compound & space group & functional & result & expt. \\
\hline
tetragonal V$_{2}$O$_{5}$ (vanadia) & I4/m, no. 87 & HSE06 hybrid DFT & computed least direct gap 3.48 eV & V2O5 (Pmmn): smallest direct gap 2.3 eV (powder, diffuse reflectance) \\
tetragonal Bi$_{2}$Sr$_{4}$O & I4/mmm, no. 139 & HSE06 hybrid DFT & computed least direct gap 1.72 eV & - \\
PN2H & P212121 & HSE06 hybrid DFT & computed least direct gap 6.27 eV & - \\
hexagonal InN (indium(III) nitride) & P6$_{3}$mc, no. 186 & HSE06 hybrid DFT & computed least direct gap 0.53 eV; computed band gap with spin-orbit coupling 0.52 eV & InN (phase not stated): band gap 0.7 eV (typical value); InN (wurtzite, P63mc): band gap 0.7 eV (298 K, approximate) \\
CsLaMgTe3 & Cmcm & HSE06 hybrid DFT & computed least direct gap 2.65 eV; computed band gap with spin-orbit coupling 2.27 eV & - \\
monoclinic YTl$_{3}$F$_{6}$ & P2$_{1}$/c, no. 14 & HSE06 hybrid DFT & computed least direct gap 5.19 eV & - \\
orthorhombic K$_{2}$GeAs$_{2}$ & Ibam, no. 72 & HSE06 hybrid DFT & computed least direct gap 1.71 eV; computed band gap with spin-orbit coupling 1.58 eV & - \\
monoclinic PtMg$_{2}$O$_{4}$ & Cm, no. 8 & HSE06 hybrid DFT & computed least direct gap 2.80 eV; computed band gap with spin-orbit coupling 2.68 eV & - \\
trigonal W$_{3}$S$_{14}$ & P3, no. 143 & HSE06+D3 & computed least direct gap 2.58 eV; computed band gap with spin-orbit coupling 2.21 eV; density 4.32 g/cm³; energy above competing phases 48 meV/atom & - \\
BaAg2GeS4 & I222 & r2SCAN+rVV10 & computed least direct gap 1.08 eV & - \\
ZnAlSbTe & R3m & HSE06 hybrid DFT & computed least direct gap 2.05 eV; computed band gap with spin-orbit coupling 1.81 eV & - \\
monoclinic YCaCsTe$_{3}$ & P2$_{1}$/m, no. 11 & HSE06 hybrid DFT & computed least direct gap 1.99 eV; computed band gap with spin-orbit coupling 1.72 eV & - \\
Ag2Al2Se3S & C2 & HSE06 hybrid DFT & computed least direct gap 2.49 eV; computed band gap with spin-orbit coupling 2.45 eV; density 4.68 g/cm³; energy above competing phases 4 meV/atom & - \\
Ba2GeSiN4 & Cmc21 & HSE06 hybrid DFT & computed least direct gap 3.89 eV & - \\
hexagonal CdRbAs & P6$_{3}$/mmc, no. 194 & HSE06 hybrid DFT & computed least direct gap 0.49 eV; computed band gap with spin-orbit coupling 0.38 eV & - \\
BaSrCaH2S2 & I4mm & HSE06 hybrid DFT & computed least direct gap 3.72 eV & - \\
orthorhombic In$_{2}$CaRb$_{2}$Cs$_{2}$As$_{4}$ & Pccm, no. 49 & HSE06 hybrid DFT & computed least direct gap 1.28 eV & - \\
cubic Be$_{49}$C$_{17}$N$_{10}$ & F-43m, no. 216 & r2SCANh & computed least direct gap 3.21 eV; density 2.56 g/cm³; energy above competing phases 42 meV/atom & - \\
antifluorite Mg2Ge & Fm-3m & SCAN & computed least direct gap 1.58 eV & smallest direct gap 1.6 eV (fluorite, Γ15 to Γ1 transition, from optical spectra) \\
trigonal Zn$_{2}$MgAs$_{2}$ & P-3m1, no. 164 & HSE06 hybrid DFT & computed least direct gap 1.60 eV; computed band gap with spin-orbit coupling 0.59 eV & - \\
hexagonal B$_{11}$C$_{3}$N$_{10}$ & P-6m2, no. 187 & HSE06 hybrid DFT & computed least direct gap 2.21 eV & - \\
V5O9 & P-1 & r2SCAN meta-GGA & computed least direct gap 0.31 eV & band gap 0.2 eV \\
MgAl2SnP4 & Pc & HSE06 hybrid DFT & computed least direct gap 2.18 eV; computed band gap with spin-orbit coupling 2.02 eV & - \\
ZnScGaO4 & P2/m & HSE06 hybrid DFT & computed least direct gap 4.29 eV; density 5.10 g/cm³; energy above competing phases 26 meV/atom & - \\